Calculated properties

VAs (vanadium arsenide) (P6₃/mmc); r2SCAN+rVV10; largest atomic magnetic moment 1.53 Bohr magnetons; spontaneous magnetization 0.00 T; absolute value of the spin polarization at E_F 0.00 %; ferromagnetic stabilization energy relative to the lowest competing magnetic order -94 meV per magnetic atom
BaSc₂O₄ (C2/c); DFT-r2SCAN; calculated band gap 4.43 eV
VPdGe (Pnma), double counting: fixed, bands: r2scan, kelvin: 600; r2SCAN+DMFT at 600 K with a fixed double counting, paramagnetic; DMFT-calculated electronic gap of the paramagnet 0.0 eV; largest long-lived local moment of the paramagnet along a single axis from dynamical mean-field theory 0.97 Bohr magnetons; maximum instantaneous local moment along a single axis (DMFT) 2.14 Bohr magnetons
B2O3 (R-3c), (0001) surface; DFT-r2SCAN; surface energy σ 0.06 J/m² [expt.: B2O3 (phase not stated): mean surface energy 0.096 J/m² (solid)]
MnScN₂ (I4₁/amd); DFT-r2SCAN; atomic volume 10.3 Å^3/atom
TiGe₂N₄ (R3̄); DFT-r2SCAN; calculated minimum direct band gap 2.44 eV
FeNi2Zn (Fm-3m), (110) surface; DFT-r2SCAN; vacuum work function 4.86 eV
LiTlCd₂FeS₄ (P3m1); DFT-r2SCAN; largest atomic magnetic moment 3.29 Bohr magnetons; spontaneous magnetization 0.00 T; ferromagnetic stabilization energy relative to the lowest competing magnetic order -75.5 meV per magnetic atom
BaLa₃Y₂ScHfO₁₂ (P1), (112̄) surface; DFT-r2SCAN; surface energy σ 1.16 J/m²
Na₅SnP₃ (P2₁/c); DFT-HSE06; atomic volume 22.7 Å^3/atom [expt.: volume 23.00 Å³/atom (diffraction)]
CrSnSeO₄ (P1); r2SCAN+U+rVV10; calculated density 5.46 g cm⁻³; E_hull (compound itself excluded from the hull) 51 meV atom⁻¹
NaCuNi3O8 (R-3m), no spin; r2SCAN+U; calculated band gap 0.00 eV
FeSnAs (P4/nmm); r2SCAN+rVV10; calculated density 7.07 g cm⁻³; E_hull (compound itself excluded from the hull) 43 meV atom⁻¹; atomisation energy per atom 3.86 eV/atom; electronic density of states at the Fermi level N(E_F) 0.44 per eV per atom
NiZn₃ (Pm3̄m), compare: mixture; DFT-PBEsol; PBEsol equilibrium volume 12.42 Å^3/atom; PBEsol formation energy -0.173 eV/atom
VCo4H5 (I4/m); DFT-PBEsol; formation energy from the elements -0.17 eV/atom
NbNi₂P₂ (P3̄m1); r2SCAN+rVV10; atomic volume 13.4 Å^3/atom
ordered MnGa₀.₅Al₀.₅As₂O₈ (C2); DFT-HSE06; Young's modulus calculated with HSE06 39 GPa; shear modulus μ 16.2 GPa; bulk modulus calculated with the HSE06 hybrid functional 21 GPa; Poisson's ratio ν (polycrystalline) 0.194
W₂Te₃ (C2/m); r2SCAN+rVV10; total magnetic moment per atom 0.00 μ_B/atom
CoNi₅Si₃ (Pnma); DFT-r2SCAN; calculated density 7.61 g cm⁻³; E_hull (compound itself excluded from the hull) -1 meV atom⁻¹; atomisation energy per atom 5.16 eV/atom; electronic density of states at the Fermi level N(E_F) 0.30 per eV per atom
Ta₂₀Os₇Au₃ (Amm2); DFT-r2SCAN; formation energy from the elements -0.30 eV/atom
NiPd₈Be₇ (Pm3̄m); DFT-r2SCAN; formation energy from the elements -0.49 eV/atom
ordered Ta₀.₂₅Nb₀.₇₅C (R3̄m); DFT-r2SCAN; formation energy from the elements -0.65 eV/atom
BiFe₂SbO₆ (Cmc2₁); r2SCAN+U; ferromagnetic stabilization energy relative to the lowest competing magnetic order -165 meV per magnetic atom
Ba3PbTe4 (Pm-3m); r2SCAN+rVV10; formation energy from the elements -1.67 eV/atom